DFT results

MgCdS2 (space group P3m1), +3% uniaxial strain along [11-20] by PBE+D4 → mean atomic volume 23.9 Å^3/atom
Bi₂Te₃, 2D slab, biaxially strained in plane by -1% by PBE → elastic strain energy 1.504 meV/atom, mean normal membrane stress (tension positive) -0.697 N/m
skutterudite Ru₄LaAs₁₂ by PBE (remark: without LO-TO splitting) → ω_max(Γ) 258 cm-1
ZrSi₂O₆ (space group C222), under biaxial strain of +1.2% in the (001) plane by r2SCAN → electron effective mass 0.61 m0
Ni₂MnScP₂ (space group Pmn2₁), under biaxial strain of +3% in the (001) plane by SevenNet-0 (machine-learned potential) → elastic strain energy 11.45 meV/atom, avg. in-plane stress (+ = tension) 4.577 GPa
RuNbSe4 (space group P-6m2) by LDA (remark: doubtful: it includes the strain energy of another functional's geometry) → formation energy -0.51 eV/atom
PbIn₂ (space group Fm3̄m) by revPBE+D3(BJ) (remark: doubtful) → mean density of states in a window of roughly ±0.2 eV centred on E_F 0.253 states/eV per atom
AlIn₃Cu₄O₈ (space group C2/m), +1.5% biaxial strain in (001), no Poisson relaxation by vdW-DF-cx (remark: doubtful) → direction-averaged hole mass m_h (harmonic mean) 4.044 m0
Co₂Zr (space group Fd3̄m) by PBEsol → mean atomic volume 13.2 Å^3/atom [experimental value: volume = 13.89 Å³/atom (diffraction)]
marshite (CuI), under biaxial strain of -2.25% in the (111) plane by PBEsol → direction-averaged hole mass m_h (harmonic mean) 0.392 m0, elastic strain energy 7.611 meV/atom, avg. in-plane stress (+ = tension) -2.020 GPa [experimental value: unstrained CuI (F-43m): hole mass = 1.4 m_e (from emission band temperature shift, exciton-electron collision emission)]
ordered AlP₀.₅As₀.₅ (space group P3m1) by PBEsol → lowest zone-center optical phonon frequency (negative if imaginary) 82.76 cm-1
TiGe (space group R3̄m) by PET-MAD-S 1.6 (machine-learned potential) → formation energy -0.33 eV/atom
VTiNb₂S₈ (space group Cm), under biaxial strain of +1% in the (001) plane by PBEsol → mean density of states in a window of roughly ±0.4 eV centred on E_F 0.475 states/eV per atom, spin polarization near the Fermi level 18.04 %, maximum local spin moment 0.768 Bohr magnetons, elastic strain energy 2.221 meV/atom, avg. in-plane stress (+ = tension) 1.649 GPa
RuMoWO₉ (space group P4mm), under biaxial strain of +1% in the (110) plane by PET-OMat-S (machine-learned potential) → mean atomic volume 14.0 Å^3/atom
Pb₅AgLa (space group P4/mmm), under biaxial strain of +0.75% in the (001) plane by PBEsol → lattice constant a 5.035 Å, c lattice constant 7.948 Å, density ρ 10.57 g/cm^3, average nearest-neighbour interatomic distance 3.126 Å, smallest first-neighbour distance of lanthanum 3.438 Å, longest La–X distance (X = first-shell neighbor) 3.974 Å
A15 V₃Si (space group Pm3̄n), under biaxial strain of -1% in the (111) plane by PBE → mean atomic volume 13.0 Å^3/atom [experimental value: unstrained V3Si (Pm-3n): volume = 13.30 Å³/atom (diffraction)]
Mo2SSe2Te (space group P3m1) by PBE+D3(BJ) → theoretical energy band gap 0.45 eV
α-SnO (space group P4/nmm), +1.6% biaxial strain in (100), no Poisson relaxation by PBE+D3(BJ) → lowest zone-center optical phonon frequency (negative if imaginary) 107.3 cm-1
SnHfZn₂N₄ (space group Pc), ε_[010] = +1.5%, uniaxial by PBE → direction-averaged hole mass m_h (harmonic mean) 1.499 m0, elastic strain energy 1.457 meV/atom, stress along the uniaxial loading direction (positive for tension) 2.222 GPa
ZnAu (space group Pm3̄m), constrained to the MnZn lattice by vdW-DF-cx → theoretical energy band gap 0.00 eV [experimental value: unstrained ZnAu (CsCl type, Pm-3m): band gap = 0 eV (a metal, no gap)]
SrCdBiF (space group P4/nmm) by PBEsol → mean atomic volume 23.8 Å^3/atom
TiHf₂SiO₈ (space group I4̄m2), +1.2% [110]/[001] shear strain by HSE06 → theoretical direct gap E_g,dir 5.549 eV
ordered ZnS₀.₂Se₀.₈ (space group R3m) by PBEsol → mean atomic volume 21.7 Å^3/atom
SrC₂N₂Te₂ (space group C2/c) by PBEsol (remark: doubtful) → electron effective mass 1.40 m0